Computed values

Within PBEsol on HSE06 bands with spin–orbit coupling, rhombohedral GaBP2 (R3m) (+2% biaxial strain in the (0001) plane) is found to have a 300 K electron mobility averaged over x, y and z of 330.2 cm2/V·s, an electron mobility (strain-plane average, 300 K) of 335.4 cm2/V·s, an electron drift mobility at 300 K, perpendicular to the strain plane of 319.8 cm2/V·s, a hole mobility at 300 K averaged over x, y and z of 469.2 cm2/V·s, a μh (strain-plane average, 300 K) of 592.8 cm2/V·s and a hole mobility μh normal to the plane of strain at 300 K of 222.2 cm2/V·s.
cubic ZnSe (-2% biaxial strain in the (111) plane) was studied in PET-OMat-S+D3(BJ) (machine-learned potential), where its E_strained − E_unstrained equals 7.382 meV per atom and its mean biaxial stress (tension positive) equals -2.676 GPa.
Within vdW-DF-cx, α-Hf (remark: doubtful) is found to have an average vF of 3.593 10⁵ m/s.
rock-salt BaS (Fm-3m) (+1.5% biaxial strain in the (111) plane) was studied in revPBE, where its directionally averaged hole effective mass (harmonic mean) equals 0.628 m_e, its E_strained − E_unstrained equals 3.210 meV per atom and its mean biaxial stress (tension positive) equals 0.986 GPa.
hexagonal AlSrGe (P-6m2) was studied in r2SCAN+rVV10, where its average DOS within approximately ±0.2 eV of the Fermi level equals 0.371 states/eV per atom, its average vF equals 6.310 10⁵ m/s, its unscreened plasma energy averaged over polarisation directions equals 4.104 eV, its intraband plasma energy for polarisation parallel to the basal plane equals 4.418 eV, its unscreened plasma frequency along c equals 3.388 eV and its mean ρ0 × λ over crystal directions equals 19.65 10⁻¹⁶ Ω m².
Within DFT-PBEsol, L12 Ni3Ge (Pm-3m) (at 12 GPa) is found to have a minimum optical phonon frequency ω_min at the Γ point (imaginary modes negative) of 192.0 1/cm.
Measurements on AlN (P63mc) find a band gap of 6.23 eV (wurtzite). 2H-AlN was studied in HSE06@PBE, where its theoretical E_gap equals 5.5 eV.
Zn2STe (P-4m2) (+3.6% biaxial strain in the (001) plane) was studied in optB86b-vdW, where its electron effective mass m* equals 0.12 m_e.
A15 V3Ge was studied in DFT-r2SCAN, where its average DOS within approximately ±0.2 eV of the Fermi level equals 1.337 states/eV per atom.
CdCl2-type CdBr2 (+2.4% biaxial strain in the (0001) plane) was studied in rev-vdW-DF2, where its out-of-plane strain ε⊥ for the (0001) orientation equals -2.054 %.
As measured, SiO2 (amorphous) has an electron mass of 0.5 m_e (film, tunnelling effective mass, thermally grown thin oxide, Fowler-Nordheim tunnelling). Within GLLB-SC, stishovite (SiO2) (-2.4% uniaxial strain along [110]) is found to have an electron effective mass m* of 0.46 m_e.
Cu3Au-type SnPt3 (at 6 GPa) was studied in DFT-PBEsol, where its c44 equals 90.85 GPa, its VRH Poisson's ratio equals 0.365, its speed of sound (longitudinal, polycrystalline) equals 4.438 km s⁻¹, its vt (polycrystal) equals 2.045 km s⁻¹ and its θD from the mean sound velocity equals 274.0 K.
Experimentally, AgLi (Pm-3m) has a volume of 15.90 Å³/atom (diffraction). tetragonal AgLi (P4/nmm) (4 + 4 superlattice) was studied in DFT-PBE, where its volume per atom equals 18 A^3/atom.
Experimentally, WZnBa2O6 (Fm-3m) has a volume of 13.37 Å³/atom (diffraction). cubic double perovskite WZnBa2O6 was studied in DFT-PBE, where its volume per atom equals 14 A^3/atom.
Within DFT (LDA), rock-salt CsF (at 6 GPa) is found to have a directionally averaged hole effective mass (harmonic mean) of 1.311 m_e.
Within DFT-PBEsol, cubic TiPd3 (Pm-3m) (on the lattice of Pd3Sn) (remark: doubtful) is found to have an average DOS within approximately ±0.2 eV of the Fermi level of 0.385 states/eV per atom.
Measurements on KCl (Fm-3m) find an electron mass of 0.92 m_e (polaron, cyclotron resonance). rock-salt KCl (Fm-3m) was studied in r2SCAN+D3(BJ), where its electron effective mass m* equals 0.45 m_e.
In the lab, Na3Sb (P63/mmc) shows a band gap of 1.1 eV (hexagonal, Na3As type, n-type). Within DFT-PBE, hexagonal Na3Sb is found to have a theoretical E_gap of 0.4 eV.
Within DFT-PBEsol, hexagonal V2TaN3 (P-6m2) is found to have a modulus of rigidity (Hill average) of 260.4 GPa, an E_Hill of 626.8 GPa, a c11 of 650.1 GPa, a c12 of 198.8 GPa, a c13 of 147.1 GPa and a c33 of 903.1 GPa.
In experiments on MgH2O2 (brucite, trigonal, P-3m1) at ambient pressure, the C33 is 46.3 GPa (single crystal, 300 K, Brillouin scattering) and the C44 is 21.7 GPa (single crystal, 300 K, Brillouin scattering). Within PBE+D3(BJ), brucite MgH2O2 (P-3m1) (at 6 GPa) is found to have a c33 of 144.3 GPa, a c44 of 47.00 GPa and a VRH Poisson's ratio of 0.236.
Within DFT-PBEsol, cubic Ba4SO3 (Pm-3m) is found to have a modulus of rigidity (Hill average) of 33.61 GPa, an E_Hill of 85.56 GPa, a highest Γ-point phonon frequency of the simulation cell of 264.0 1/cm, a VRH Poisson's ratio of 0.273, a speed of sound (longitudinal, polycrystalline) of 4.447 km s⁻¹ and a vt (polycrystal) of 2.486 km s⁻¹.
Hf3MoN4 (P-6m2) was studied in DFT-r2SCAN, where its minimum optical phonon frequency ω_min at the Γ point (imaginary modes negative) equals 63.03 1/cm.
Within DFT-PBEsol, hexagonal MoHfN2 (P-6m2) (remark: doubtful) is found to have a room-temperature resistivity of 134 μΩ cm.
Within optB86b-vdW, hexagonal VNbN2 (P-6m2) is found to have a heat of formation of -1.3 eV atom⁻¹.
Within PBEsol on HSE06 bands with spin–orbit coupling, cubic InB3N4 (P-43m) (+1.5% biaxial strain in the (001) plane) (remark: doubtful) is found to have a 300 K electron mobility averaged over x, y and z of 102.7 cm2/V·s, an electron mobility (strain-plane average, 300 K) of 135.8 cm2/V·s, an electron drift mobility at 300 K, perpendicular to the strain plane of 36.51 cm2/V·s, a hole mobility at 300 K averaged over x, y and z of 37.39 cm2/V·s, a μh (strain-plane average, 300 K) of 29.44 cm2/V·s and a hole mobility μh normal to the plane of strain at 300 K of 53.28 cm2/V·s.
YNi2Si2 (I4/mmm) was studied in DFT-PBEsol, where its heat of formation equals -0.9 eV atom⁻¹.
HgZn2S3 (I-4m2) was studied in DFT-PBEsol, where its density equals 5.595 g/cm^3, its mean nearest-neighbour distance equals 2.363 Å, its a-axis length equals 3.887 Å, its c lattice constant equals 16.79 Å and its average nearest-neighbor distance at the 4-coordinate Hg site equals 2.530 Å.
As measured, Zn2CaSb2 (P-3m1) at ambient pressure has a volume of 25.50 Å³/atom (diffraction). Within DFT-r2SCAN, trigonal Zn2CaSb2 (P-3m1) (at 0.5 GPa) is found to have a volume per atom of 25 A^3/atom.
tetragonal ZrHfCSi (P4/mmm) was studied in DFT-PBEsol, where its θD from the mean sound velocity equals 448.6 K.
Experimentally, unstrained VN (cubic (A1), Fm-3m) has a resistivity of 86 μΩ cm. Within DFT-r2SCAN, hexagonal VN (P-62m) (on the lattice of TaN) is found to have a ρph(300 K) in the ab plane of 43.99 μΩ cm, a phonon contribution to the c-axis resistivity at 300 K of 90.40 μΩ cm and an electron mean free path at 300 K of 4.763 nm.
Measurements on Re (P63/mmc) find a volume of 14.71 Å³/atom (diffraction). Within DFT (LDA), hcp Re (P63/mmc) is found to have a volume per atom of 14 A^3/atom.
cubic Cu4IBr3 (P-43m) was studied in DFT-HSE06 (remark: doubtful: it includes the strain energy of another functional's geometry), where its mixing energy relative to CuBr and CuI in the F-43m structure equals 4.910 meV per atom.